{"compound": "CScZr", "space_group": "Imma", "method": "r2SCAN meta-GGA", "theoretical bandgap energy [eV]": 0.0}
{"compound": "Al16Hf7NO39P", "space_group": "P1", "method": "r2SCAN0", "theoretical bandgap energy [eV]": 6.7}
{"compound": "BaF4Mo2O5", "space_group": "P21", "method": "HSE06+D3", "theoretical bandgap energy [eV]": 3.8}
{"compound": "O6Sc2W", "space_group": "P42/mnm", "method": "HSE06 hybrid DFT", "theoretical bandgap energy [eV]": 4.0}
{"compound": "PoTe5Y4", "space_group": "Fdd2", "method": "HSE06 hybrid DFT", "theoretical bandgap energy [eV]": 1.1}
{"compound": "Bi3Pd", "space_group": "Ccce", "method": "r2SCAN meta-GGA", "theoretical bandgap energy [eV]": 0.0}
{"compound": "NbO2F (niobium dioxyfluoride)", "space_group": "P3121", "expt.": "NbO2F (alloy, Pm-3m): band gap = 3.2 eV", "method": "HSE06 hybrid DFT", "theoretical bandgap energy [eV]": 4.0}
{"compound": "AsLa3Te3", "space_group": "Pnma", "method": "HSE06 hybrid DFT", "theoretical bandgap energy [eV]": 0.6}
{"compound": "(CH4)8(CS2)", "space_group": "C2", "method": "HSE06 hybrid DFT", "theoretical bandgap energy [eV]": 4.9}
{"compound": "Ca2O6SrW", "space_group": "R3", "method": "HSE06 hybrid DFT", "theoretical bandgap energy [eV]": 5.0}
{"compound": "GeHfO6PbSr", "space_group": "F-43m", "method": "G0W0 with spin-orbit coupling", "theoretical bandgap energy [eV]": 4.9}
{"compound": "Bi2PdO4", "space_group": "P4/ncc", "method": "HSE06 hybrid DFT", "theoretical bandgap energy [eV]": 1.5}
{"compound": "HfMo6S14Br6Cl6", "space_group": "R-3m", "method": "HSE06 hybrid DFT", "theoretical bandgap energy [eV]": 2.9}
{"compound": "BeCoNiSi", "space_group": "P4mm", "method": "r2SCAN meta-GGA", "theoretical bandgap energy [eV]": 0.0}
{"compound": "orthorhombic thallous iodide", "expt.": "band gap = 2.8 eV", "method": "HSE06+D3", "theoretical bandgap energy [eV]": 2.5}
{"compound": "LaLuS3", "space_group": "Pnma", "method": "HSE06 hybrid DFT", "theoretical bandgap energy [eV]": 3.3}
{"compound": "Ba2SrH4(CN2)", "space_group": "P4/mbm", "method": "HSE06 hybrid DFT", "theoretical bandgap energy [eV]": 3.1}
{"compound": "GeNbSb", "space_group": "I4/mmm", "method": "r2SCAN meta-GGA", "theoretical bandgap energy [eV]": 0.0}
{"compound": "I12NaRuSc6", "space_group": "P1", "method": "HSE06 hybrid DFT", "theoretical bandgap energy [eV]": 1.0}
{"compound": "NiRuSb6", "space_group": "Pn-3", "method": "HSE06 hybrid DFT", "theoretical bandgap energy [eV]": 0.0}
{"compound": "As2HgS2Sr4", "space_group": "I4/mmm", "method": "HSE06 hybrid DFT", "theoretical bandgap energy [eV]": 0.8}
{"compound": "AgClCs2Se", "space_group": "Cmc21", "method": "optB86b-vdW", "theoretical bandgap energy [eV]": 0.5}
{"compound": "AcAsS", "space_group": "Pnma", "method": "r2SCAN+rVV10", "theoretical bandgap energy [eV]": 0.6}
{"compound": "Ir8O30Rb15Sc7", "space_group": "C2/m", "method": "HSE06 hybrid DFT", "theoretical bandgap energy [eV]": 3.3}